Compound & Symmetry & System & Method & Remark & Result & measured \\
\hline
C6 Hf1 Ta5 & P3̄m1 & -2.4% uniaxial strain along [0001] & PET-OMat-S (machine-learned potential) & - & strain energy 7.886 meV atom⁻¹; σ (uniaxial, tension positive) -9.367 GPa & - \\
ordered MgTe₀.₅S₀.₅ & P4/mmm & - & DFT-PBEsol & - & volume 22 Å^3/atom & - \\
CuBiF4 & R-3m & at 2.5 GPa & DFT-r2SCAN & - & unit-cell parameter a 4.029 angstrom; lattice constant c 17.41 angstrom; calculated density 7.092 g/cm³; mean distance to the closest neighbouring atom 2.258 angstrom; minimum first-shell distance around Cu 2.290 angstrom; largest Cu–ligand distance in the first coordination shell 2.422 angstrom & - \\
Fe3GaB & Pm-3m & spins alternating (111) planes & SCAN & - & total magnetic moment per atom 0.0 μB per atom & - \\
gallium antimonide & - & on the lattice of GaBi & DFT-PBE & without LO-TO splitting & highest optical phonon frequency at Γ 183 1/cm & GaSb (F-43m): highest zone-centre phonon = 226 cm⁻¹ (by Raman scattering, on a bulk sample) \\
ordered Mg₀.₆₂₅Zn₀.₃₇₅O & R3m & - & DFT-r2SCAN & doubtful: it includes the strain energy of another functional's geometry & E_form -2.4 eV/atom & - \\
Cu2 Mn3 Pt1 Sb3 & P3m1 & - & PET-OMat-S (machine-learned potential) & without LO-TO splitting & highest optical phonon frequency at Γ 193 1/cm & - \\
Sr3P4 & Fdd2 & +3% uniaxial strain along [001] & PET-OMAD-S (machine-learned potential) & - & volume 25 Å^3/atom & unstrained Sr3P4 (Fdd2): volume = 25.90 Å³/atom (diffraction) \\
Ba3 Nb1 O9 Ti2 & Cmmm & - & MACE-MPA-0 (machine-learned potential) & - & softest optical mode frequency at q = 0 (negative if unstable) -192.5 1/cm & - \\
CuNiF4 & Cmmm & +3% uniaxial strain along [100] & PET-OMat-S (machine-learned potential) & - & volume 12 Å^3/atom & - \\
ordered Cd₀.₅Hg₀.₅ & P6̄m2 & - & rSCAN & - & density of states within about 0.2 eV of the Fermi energy 0.304 states/eV per atom; Fermi-surface average of vF 12.74 10⁵ m/s & - \\
Hf4TiN5 & R-3m & - & optB88-vdW & - & computed electronic band gap 0.0 eV & - \\
ordered Ga₀.₇₅Al₀.₂₅Sb₀.₅As₀.₅ & P4̄m2 & - & SevenNet-l3i5 (machine-learned potential) & - & arithmetic mean of the Voigt and Reuss shear moduli 23.61 GPa; E_Hill 61.45 GPa; c11 84.52 GPa; c12 28.85 GPa; c13 40.20 GPa; c33 76.53 GPa & - \\
stannite-type CFTSe & - & - & MS2 & - & total magnetic moment per atom 0.5 μB per atom & - \\
Ba3HfTi2O9 & P4mm & -3% uniaxial strain along [001], other dimensions held & r2SCANh & - & computed direct gap Eg,dir 3.082 eV & - \\
ordered GaTe₀.₅Se₀.₅ & - & 2D sheet & DFT (LDA) & doubtful & ionization potential (IP) 5.2 eV & - \\